Q: What does DFT (PBEsol) give for MnFeAl2 in P4/mmm?
A: The heat of formation is -0.3 eV atom⁻¹.

Q: What does PW91 give for ZnLi in Pm-3m, #221?
A: The DOS within ~0.2 eV of EF is 0.301 states/eV per atom.

Task: estimate the PBE+D3(BJ) result for TaBiCa3O7 in I4mm, #107 (pressurized to 0.5 GPa).
Answer: relative change in volume ΔV/V0 -1.228 %

Q: What does DFT (PBEsol) give for NiCoPt2Si4 in Pm, #6?
A: The mean atomic volume is 13 Å^3/atom.

Q: What does DFT (PBE) give for ordered Hf0.25Ti0.75N in C2/m, #12?
A: The DOS within ~0.4 eV of EF is 0.395 states/eV per atom.

Q: What does r2SCAN meta-GGA give for NaCl-type LiBr (pressurized to 6 GPa) (remark: doubtful)?
A: The theoretical electronic band gap is 6.5 eV.
Experimentally, LiBr (Fm-3m) at ambient pressure has a band gap of 7.6 eV.

Q: What does DFT-LDA give for PtMn3N in R-3m, #166?
A: The total magnetic moment per atom is 0.0 μ_B/atom.

Q: What does DFT (PBEsol) give for CuAu-ordered GaP0.5As0.5 (uniaxially strained by +0.5% along [001]) (remark: doubtful)?
A: The direction-averaged optical dielectric constant is 12.28.

Q: What does r²SCAN+rVV10 give for Pb2SeSO6 in Pm, #6?
A: The theoretical electronic band gap is 3.4 eV.

Task: estimate the DFT (PBEsol) result for rhombohedral Sb in R-3m, #166 (+4.5% [0001]/[1-100] shear strain).
Answer: ⟨dNN⟩ 2.917 Å, shortest center-to-vertex distance in the Sb coordination polyhedron 2.917 Å and maximum distance from Sb to its first-shell neighbors 3.431 Å

Task: estimate the SevenNet-0 (machine-learned potential) result for AgYOSe in R3m, #160.
Answer: heat of formation -1.6 eV atom⁻¹

Task: estimate the WC result for ordered Hg0.5Zn0.5S0.75Se0.25 in Pm, #6.
Answer: theoretical electronic band gap 0.0 eV

Q: What does PBE+D3(BJ) give for VHf2S6 in C2/m, #12 (+3.6% biaxial strain parallel to (010))?
A: The mean atomic volume is 21 Å^3/atom.

Task: estimate the MACE-MPA-0 (machine-learned potential) result for InBPAs in Pm, #6 (remark: without LO-TO splitting).
Answer: highest-frequency Γ mode without LO–TO splitting 438 cm-1

Task: estimate the MACE-MPA-0 (machine-learned potential) result for InAlO3 in R3c.
Answer: elastic stiffness c44 84.40 GPa, Voigt-Reuss-Hill Poisson ratio ν_VRH 0.269, longitudinal wave velocity of the polycrystalline aggregate 6.954 km s⁻¹, transverse acoustic velocity vT in polycrystalline form 3.909 km s⁻¹ and Debye temperature derived from elastic moduli 590.3 K

Q: What does LAK give for Al2ScYN4 in Pmm2, #25 (-2.25% biaxial strain parallel to (100))?
A: The directional harmonic mean hole mass ⟨1/mh*⟩⁻¹ is 0.549 m₀.

Q: What does HSE06@PBE give for SnAl2MgO6 in R32, #155 (pressurized to 8 GPa)?
A: The theoretical electronic band gap is 3.4 eV.

Task: estimate the MACE-MPA-0 (machine-learned potential) result for Zn4CdAu2Ni in R-3m, #166.
Answer: softest optical mode frequency at q = 0 (negative if unstable) 38.90 cm-1

Task: estimate the DFT (PBEsol) result for FeRbPBr in Cc, #9 (uniaxially strained by +3% along [001], zero transverse strain) (remark: doubtful).
Answer: DOS within ~0.2 eV of EF 0.665 states/eV per atom, strain energy Es 6.516 meV per atom and uniaxial stress (+ tensile, − compressive) 2.599 GPa

Q: What does DFT (PBEsol) give for PdFeGeSi in P2_1, #4 (remark: doubtful)?
A: The DOS within ~0.2 eV of EF is 0.281 states/eV per atom.

Q: What does BLYP give for ZnMg2O3 in P-3m1, #164 (uniaxially strained by -3.6% along [0001])?
A: The strain energy Es is 11.87 meV per atom and the uniaxial stress (+ tensile, − compressive) is -9.931 GPa.

Q: What does DFT (PBE) give for MoW2N3 in R3, #146 (+0.8% biaxial strain parallel to (0001))?
A: The DOS within ~0.4 eV of EF is 0.668 states/eV per atom.

Q: What does GW (G0W0 from PBE) give for rock-salt BaSe ((001) plane strained biaxially by +2.4%, remaining dimensions unchanged)?
A: The theoretical electronic band gap is 3.3 eV.
In experiments on unstrained BaSe (Fm-3m), the band gap is 3.7 eV.

Q: What does DFT (PBE) give for MoCoSi in F-43m?
A: The DOS within ~0.2 eV of EF is 1.548 states/eV per atom, the mean magnitude of the group velocity on the Fermi surface is 1.774 10⁵ m/s, the largest local spin magnetic moment μ_spin is 0.001 μB and the spin polarisation of the electronic states near the Fermi level is 48.75 %.